Computed values

[PBE] face-centered cubic platinum: V/N = 16 Å^3/atom [experiment: volume = 15.08 Å³/atom (diffraction)]
[r²SCAN] CsVF₆ (cesium hexafluorovanadate(V)) (P4₂/mcm, tetragonal): maximum site-projected spin moment = 0.000 Bohr magnetons
[PBEsol] rutile germanium(IV) oxide, +1% (001) biaxial strain, out-of-plane dimension fixed: minimum optical phonon frequency ω_min at the Γ point (imaginary modes negative) = 156.9 1/cm, orientationally averaged electronic relative permittivity εr,∞ = 4.497, n_avg (long-wavelength limit, mean over directions) = 2.121 [experiment: unstrained GeO2 (P42/mnm): electronic permittivity = 4.4 (along c); unstrained GeO2 (crystalline, 6-coordinated Ge, P42/mnm): refractive index = 2.016 (at 589 nm, mean over crystal directions if anisotropic)]
[WC] Ba₂InBi (Amm2, orthorhombic): V/N = 39 Å^3/atom
[LDA] ordered HgSe₀.₅Te₀.₅ (P4/mmm, tetragonal): electronic density of states near the Fermi level (within about 0.2 eV) = 0.512 states/eV per atom, avg. Fermi velocity vF = 7.308 10⁵ m/s
[rigid-ion Morse (force field)] ordered Mg₀.₅Zn₀.₅O (R3m, rhombohedral), -2.25% biaxial strain parallel to (101̄0): V/N = 12 Å^3/atom
[PBEsol] TiC (titanium(IV) carbide) (Fm3̄m, cubic), same cell size and shape as ZrC: mean NN distance = 2.336 Å, average distance from the Ti site to its 6 nearest neighbors = 2.336 Å
[r²SCAN] B2 CoGa (Pm-3m): V/N = 11 Å^3/atom [experiment: volume = 11.98 Å³/atom (diffraction)]
[r²SCAN] LaHfNO2 (Pmma): theoretical band gap = 1.7 eV [experiment: LaHfNO2 (Pnma): band gap = 3.35 eV]
[GLLB-SC] Ti2SnO6 (C2), +1% biaxial strain in the (001) plane: theoretical minimum vertical band gap = 6.276 eV
[PET-MAD-S 1.6 (machine-learned potential)] Al₄AsPSb₂ (Pm, monoclinic): formation energy from the elements = -0.4 eV atom⁻¹
[PET-OMat-S (machine-learned potential)] MoNi (P4/mmm, tetragonal) (remark: without LO-TO splitting): maximum zone-center phonon frequency (no LO-TO splitting) = 232 1/cm